DFT results

In the lab, unstrained SiC (3C, F-43m) shows a smallest direct gap of 6.0 eV (298 K). We ran RPBE on 19H-carborundum (+0.5% biaxial strain in the (10-10) plane) and found that its calculated smallest direct gap is 3.134 eV.
We ran DFT-PBE on ordered In₀.₅AlGa₀.₅O₃ in R3 and found that its calculated smallest direct gap is 3.398 eV.
We ran DFT-PBEsol on Pb₃SeTe₂ in P3̄m1 and found that its density is 8.352 g/cm³, its mean distance to the nearest neighbour is 3.141 Å, its lattice constant a is 4.475 Å, its lattice constant c is 10.96 Å and its mean distance from the Pb site to its 6 nearest neighbours is 3.165 Å.
We ran PBE0 on ordered Ga₀.₆Al₀.₄P in I4̄m2 and found that its calculated band gap is 2.9 eV.
When a sheet of ZrSnSe3Te is calculated with DFT (LDA), the lowest optical phonon at the zone centre (negative if imaginary) is 49.39 cm⁻¹.
We ran PET-OMat-S (machine-learned potential) on alpha-caesium lead chloride (+1.6% biaxial strain in the (111) plane) and found that its energy relative to the unstrained cell is 1.387 meV/atom and its mean in-plane stress, positive in tension is 0.370 GPa.
When MgBrI in P3m1 (+1.6% uniaxial strain along [11-20]) is calculated with DFT-PBE, the calculated smallest direct gap is 3.178 eV.
When unstrained BiVO4 (pucherite, Pbcn) is measured, the density is 6.57 g/cm³ (calculated from X-ray cell). When unstrained BiVO4 (tetragonal scheelite type, I41/a) is measured, a = 5.147, c = 11.722 Å. We ran DFT-PBEsol on tetragonal scheelite bismuth vanadium tetraoxide (+1.5% uniaxial strain along [110]) and found that its lattice constant c is 11.50 Å, its density is 7.085 g/cm³, its mean distance to the nearest neighbour is 1.844 Å, its shortest distance from Bi to its first shell of neighbours is 2.417 Å, its longest distance from Bi to its first shell of neighbours is 2.457 Å and its mean transverse strain is -0.513 %.
When SrMnSn₂ in I4/mmm is calculated with DFT (LDA) (remark: not the ground state), the density of states within about 0.2 eV of the Fermi level is 0.767 states/eV per atom, the spin polarisation near the Fermi level is -12.44 % and the largest spin moment on one atom is 2.643 μB.
We ran DFT (LDA) on ZrSnS₄ in P2/m and found that its formation energy is -1.0 eV per atom.
Measurements on CaMoO3 (Pnma) at ambient pressure find a volume of 11.84 Å³/atom (diffraction). When CaMoO₃ in Pm3̄m (at 20 GPa) is calculated with LAK, the volume is 11 Å³ per atom.
When AlCu in Pm3̄m is calculated with DFT-PBEsol, the density of states within about 0.2 eV of the Fermi level is 0.322 states/eV per atom, the mean Fermi velocity is 8.945 10⁵ m/s, the elastic constant C11 is 113.9 GPa, the elastic constant C12 is 134.2 GPa and the elastic constant C44 is 52.55 GPa.
When Na₂MgSe₂ in Ibam is calculated with PET-OMat-S (machine-learned potential), the volume is 26 Å³ per atom.
When Mg3ZnO4 in Cm is calculated with DFT-PBE (remark: doubtful: it includes the strain energy of another functional's geometry), the formation energy is -2.3 eV per atom.
We ran PBE+U on Gd2OsSi3 in P63/mmc and found that its largest spin moment on one atom is 6.930 μB.
We ran DFT-PBE on Si₃CSn₂ in P3m1 (at 4 GPa) and found that its volume is 21 Å³ per atom.
When Zr₂CrSi₆ in C222 is calculated with PET-OMat-S (machine-learned potential), the bulk modulus is 131 GPa.
We ran DFT-PBE on IrCo₅ in Amm2 (+1% biaxial strain in the (100) plane) and found that its volume is 12 Å³ per atom.
When Hf4Se5Te3 in Cm (Cm order with 50% unlike pairs) is calculated with PBE+D3(BJ), the formation energy is -1.1 eV per atom.
When AuCu3-type YSn3 in Pm-3m is calculated with DFT-PBEsol, the lowest optical phonon at the zone centre (negative if imaginary) is 75.08 cm⁻¹.
When InAlO₃ in P6₃/mmc (at 9 GPa) is calculated with GLLB-SC, the calculated smallest direct gap is 5.062 eV.
We ran DFT-PBEsol on IrZrP₂ in P4/nmm and found that its density of states within about 0.2 eV of the Fermi level is 0.420 states/eV per atom.
When Ni₂CuAl₂ in P3m1 is calculated with DFT-PBE, the density of states within about 0.2 eV of the Fermi level is 0.551 states/eV per atom.
When ordered Ba₂MgInSi₁.₅Ge₀.₅ in Fmm2 (+0.5% uniaxial strain along [001]) is calculated with PET-OMAD-S (machine-learned potential), the volume is 30 Å³ per atom.
We ran DFT-PBEsol on CsFeS₂ in Immm (+0.5% uniaxial strain along [010]) and found that its largest spin moment on one atom is 3.091 μB.
When Pt4Sn3Si3 in P-6m2 is calculated with DFT-PBE, the volume is 19 Å³ per atom.
When ordered In₀.₅Ga₀.₅Sb in P3m1 is calculated with PBE+D3(BJ), the formation energy is 0.0 eV per atom.
When Al3S4 in Fd-3m is calculated with vdW-DF-C09, the formation energy is -1.2 eV per atom.
We ran PBE+U on FeVSbO₆ in P4₂nm and found that its formation energy is -2.1 eV per atom.
When CSi3 in Cmcm is calculated with DFT-r2SCAN, the density is 2.689 g/cm³, the mean distance to the nearest neighbour is 1.934 Å, the lattice constant a is 7.054 Å, the lattice constant b is 9.914 Å, the lattice constant c is 3.400 Å and the mean distance from the C site to its 4 nearest neighbours is 1.952 Å.
When La₂AlFeO₆ in P4/mmm is calculated with LDA+U, the density of states within about 0.2 eV of the Fermi level is 0.032 states/eV per atom, the spin polarisation near the Fermi level is -3.59 % and the largest spin moment on one atom is 4.298 μB.
When Sn2PbSi in R3m (on the lattice of Sn2GeSi) is calculated with DFT-PBE, the density of states within about 0.2 eV of the Fermi level is 0.134 states/eV per atom.